Calculated properties

Calculations on Mo8Nb12Sc2Pd7Se8S32 (space group R3m) (nonmagnetic calculation) with DFT-r2SCAN yield a ΔE_f of -1.06 eV atom⁻¹. Calculations on CaAuC4 (space group P6/mmm) with DFT-r2SCAN yield a ΔE_f of -0.23 eV atom⁻¹. Calculations on KSr3GeSe3 (space group P-42m) (no spin) with DFT-r2SCAN yield a ΔE_f of -1.78 eV atom⁻¹. With DFT-HSE06, we obtain for AlCs9Te2F8 (space group P-3m1) a ΔE_f of -2.47 eV atom⁻¹. With r²SCAN+U+rVV10, we obtain for orthorhombic CuGeO3 a ΔE_f of -1.45 eV atom⁻¹. In experiments on WO3 (P21/c), the formation enthalpy is -842.9 kJ/mol. Calculations on WO3 (space group P63cm) with DFT-HSE06 yield a ΔE_f of -2.11 eV atom⁻¹. With DFT-r2SCAN, we obtain for LiYTe5 (space group Cmcm) a ΔE_f of -0.82 eV atom⁻¹. Calculations on CsSeS (space group P2_1/c) with r²SCAN+rVV10 yield a ΔE_f of -0.83 eV atom⁻¹.